DFT results

crystal & space group & system & theory & remark & result & lab value \\
\hline
Ge2MnSe4 & R-3m & at 2 GPa & r2SCAN+rVV10 & - & lattice constant a 3.677 Å; lattice parameter c 37.64 Å; density ρ 5.834 g/cm^3; average nearest-neighbor distance 2.543 Å; shortest Ge nearest-neighbour distance 2.533 Å; first-shell Ge bond distance (max.) 2.533 Å & - \\
AsB4PSb2 & No. 25 & - & HSE06 & - & lattice constant a 3.487 Å; b-axis lattice constant 3.489 Å; lattice parameter c 9.921 Å; density ρ 5.403 g/cm^3; average nearest-neighbor distance 2.116 Å & - \\
BrHILa & No. 160 & at 1.5 GPa & HSE06+D3 & - & lattice constant a 4.107 Å; lattice parameter c 21.61 Å; density ρ 5.470 g/cm^3; average nearest-neighbor distance 2.745 Å; shortest La nearest-neighbour distance 2.372 Å; first-shell La bond distance (max.) 2.372 Å & - \\
V2Pd & P4/nmm & at 2 GPa & r²SCAN & - & lattice constant a 2.961 Å; lattice parameter c 9.349 Å; density ρ 8.439 g/cm^3; average nearest-neighbor distance 2.561 Å & - \\
intermetallic CaAuLi & No. 8 & - & r²SCAN & - & lattice constant a 9.005 Å; b-axis lattice constant 7.518 Å; lattice parameter c 4.473 Å; density ρ 6.164 g/cm^3; average nearest-neighbor distance 2.797 Å; average distance from Ca to its 12 nearest neighbors 3.250 Å & - \\
Mg2CdHg4S7 (magnesium cadmium mercury sulfide) & No. 160 & +1.5% biaxial strain in the (0001) plane & HSE06 & - & lattice constant a 4.201 Å; lattice parameter c 69.74 Å; density ρ 5.552 g/cm^3; average nearest-neighbor distance 2.526 Å; shortest Cd nearest-neighbour distance 2.558 Å; first-shell Cd bond distance (max.) 2.562 Å & - \\
Mg4S3Se2Zn & No. 160 & +1% biaxial strain in the (0001) plane & r²SCAN & - & lattice constant a 4.084 Å; lattice parameter c 49.22 Å; density ρ 2.920 g/cm^3; average nearest-neighbor distance 2.448 Å; shortest S nearest-neighbour distance 2.338 Å; first-shell S bond distance (max.) 2.479 Å & - \\
TaIrRhZn & I-4m2 & +1.5% uniaxial strain along [001] & r²SCAN & - & lattice constant a 4.077 Å; lattice parameter c 7.077 Å; density ρ 15.28 g/cm^3; average nearest-neighbor distance 2.699 Å; shortest Rh nearest-neighbour distance 2.699 Å; first-shell Rh bond distance (max.) 2.883 Å & - \\
Ba2Br2CN2 & No. 12 & -1.5% biaxial strain in the (001) plane & r²SCAN & - & lattice constant a 10.21 Å; b-axis lattice constant 4.611 Å; lattice parameter c 7.973 Å; density ρ 4.222 g/cm^3; average nearest-neighbor distance 2.255 Å; shortest Br nearest-neighbour distance 3.245 Å & - \\
Ge2SiSn & No. 156 & - & r²SCAN & - & lattice constant a 4.108 Å; lattice parameter c 6.819 Å; density ρ 4.867 g/cm^3; average nearest-neighbor distance 2.499 Å; shortest Ge nearest-neighbour distance 2.468 Å; first-shell Ge bond distance (max.) 2.574 Å & - \\
CsNaCdS2 (cesium sodium cadmium sulfide) & No. 119 & - & r²SCAN & - & lattice constant a 4.427 Å; lattice parameter c 14.34 Å; density ρ 3.929 g/cm^3; average nearest-neighbor distance 2.874 Å & - \\
ZrSnO4 (zirconium tin oxide) & No. 119 & - & r²SCAN & - & lattice constant a 3.969 Å; lattice parameter c 10.72 Å; density ρ 5.388 g/cm^3; average nearest-neighbor distance 2.058 Å & - \\
intermetallic VRu2 & No. 71 & -0.8% biaxial strain in the (100) plane & r²SCAN & - & lattice constant a 2.733 Å; b-axis lattice constant 3.646 Å; lattice parameter c 8.063 Å; density ρ 10.46 g/cm^3; average nearest-neighbor distance 2.635 Å; shortest Ru nearest-neighbour distance 2.635 Å & - \\
Mg2STe6Zn5 & No. 160 & - & r²SCAN & - & lattice constant a 4.316 Å; lattice parameter c 74.37 Å; density ρ 4.870 g/cm^3; average nearest-neighbor distance 2.612 Å & - \\
InGa2Al2As5 (indium gallium aluminum arsenide) & No. 119 & - & r²SCAN & - & lattice constant a 4.070 Å; lattice parameter c 28.84 Å; density ρ 4.748 g/cm^3; average nearest-neighbor distance 2.478 Å & - \\
Mg3CdO4 (magnesium cadmium oxide) & No. 47 & +0.75% uniaxial strain along [100] & r²SCAN & - & lattice constant a 3.083 Å; b-axis lattice constant 4.370 Å; lattice parameter c 6.202 Å; density ρ 4.955 g/cm^3; average nearest-neighbor distance 2.127 Å; shortest Mg nearest-neighbour distance 2.073 Å & - \\
corundum O3V2 & - & +1% biaxial strain in the (11-20) plane & GGA-PBEsol & - & lattice constant a 4.799 Å; lattice parameter c 14.37 Å; density ρ 5.263 g/cm^3; average nearest-neighbor distance 1.952 Å; shortest O nearest-neighbour distance 1.951 Å; first-shell O bond distance (max.) 2.019 Å & unstrained O3V2 (corundum, R-3c): a = 4.952, c = 14.005 Å (298 K); unstrained O3V2 (karelianite, R-3c): density = 5.0216 g/cm³ (X-ray density) \\
AsBaO6Sb & No. 149 & - & r²SCAN & - & lattice constant a 5.119 Å; lattice parameter c 5.829 Å; density ρ 5.399 g/cm^3; average nearest-neighbor distance 1.961 Å & - \\
YScIn2N4 & R3m & -1% uniaxial strain along [0001] & GGA-PBEsol & - & lattice constant a 3.321 Å; lattice parameter c 31.60 Å; density ρ 6.926 g/cm^3; average nearest-neighbor distance 2.305 Å; shortest Sc nearest-neighbour distance 2.247 Å; first-shell Sc bond distance (max.) 2.305 Å & - \\
orthorhombic CuGeO3 & - & - & r2SCAN+D3(BJ) & not the ground state & lattice constant a 8.248 Å; b-axis lattice constant 2.937 Å; lattice parameter c 4.845 Å; density ρ 5.212 g/cm^3; average nearest-neighbor distance 1.788 Å; shortest O nearest-neighbour distance 1.744 Å & a = 8.47 Å (295 K, b of the source's Pbmm setting, on the paper's own axes), density = 5.1 g/cm³ (300 K) \\
intermetallic WMoNiAl & No. 216 & - & r²SCAN & - & lattice constant a 6.097 Å; density ρ 10.71 g/cm^3; average nearest-neighbor distance 2.640 Å & - \\
intermetallic RuCoNiAl3 & No. 156 & - & r²SCAN & - & lattice constant a 4.090 Å; lattice parameter c 5.015 Å; density ρ 6.849 g/cm^3; average nearest-neighbor distance 2.473 Å & - \\
TiCoNiZn & F222 & - & r²SCAN & - & lattice constant a 5.494 Å; b-axis lattice constant 5.493 Å; lattice parameter c 6.386 Å; density ρ 7.956 g/cm^3; average nearest-neighbor distance 2.514 Å; average distance from Co to its 12 nearest neighbors 2.592 Å & - \\
intermetallic Nb2MoRu4Ag & No. 123 & - & GGA-PBEsol & - & lattice constant a 4.245 Å; lattice parameter c 6.679 Å; density ρ 10.95 g/cm^3; average nearest-neighbor distance 2.677 Å & - \\